{"formula": "Bi4 Ge1 Te7", "sg": "P-3m1, no. 164", "xc": "rev-vdW-DF2", "theoretical band gap [eV]": 0.40, "experiment": "band gap 0.21 eV (powder, temperature dependence of resistivity in the intrinsic region)"}
{"formula": "PdAu", "sg": "R-3m", "case": "+2.4% uniaxial strain along [1-100]", "xc": "PBE", "lattice constant a [Å]": 2.926, "lattice constant c [Å]": 13.88, "density [g/cm³]": 14.95, "mean distance to the nearest neighbour [Å]": 2.851, "shortest distance from Pd to its first shell of neighbours [Å]": 2.851, "longest distance from Pd to its first shell of neighbours [Å]": 2.926}
{"formula": "GeTi2O6", "sg": "C222", "xc": "SevenNet-l3i5 (machine-learned potential)", "remark": "without LO-TO splitting", "highest zone-center phonon [cm⁻¹]": 970}
{"formula": "Ge1 Hf1 O8 Ti2", "sg": "Pmm2, no. 25", "xc": "r²SCANh", "theoretical smallest direct gap [eV]": 3.690}
{"formula": "ordered W0.5Mo0.5S2", "case": "nanosheet, uniaxial ΔL/L0 = +0.75% along the in-plane direction orthogonal to a shortest lattice vector", "xc": "HSE06@PBE", "electron affinity [eV]": 3.62}
{"formula": "Cu1 Li2 N1", "sg": "P3m1, no. 156", "case": "uniaxial [11-20] strain of +1.5%", "xc": "PBE", "density of states within about 0.2 eV of the Fermi level [states/eV per atom]": 0.084, "energy relative to the unstrained cell [meV/atom]": 0.674, "uniaxial stress, positive in tension [GPa]": 1.293}
{"formula": "beta-LiAsSe2", "xc": "r2SCAN", "remark": "doubtful: it includes the strain energy of another functional's geometry", "formation energy [eV per atom]": -0.63}
{"formula": "Cd2 S3 Se1 Zn2", "sg": "P3m1, no. 156", "xc": "PBE0", "theoretical band gap [eV]": 3.02}
{"formula": "Mg1 Mn1 Se2", "sg": "P-4m2, no. 115", "xc": "PBE", "electron effective mass [electron masses]": 1.52}
{"formula": "Br2 Cd1 O2 Zr1", "sg": "P4mm, no. 99", "case": "under 4 GPa", "xc": "LDA", "volume [Å³ per atom]": 16.5}
{"formula": "4H-Ag", "sg": "P63/mmc, no. 194", "case": "+2.4% biaxial strain parallel to (0001), zero out-of-plane strain", "xc": "PBEsol", "remark": "doubtful", "energy relative to the unstrained cell [meV/atom]": 13.80}
{"formula": "rock salt KBr", "xc": "TPSS", "theoretical smallest direct gap [eV]": 4.747, "experiment": "band gap 7.6 eV"}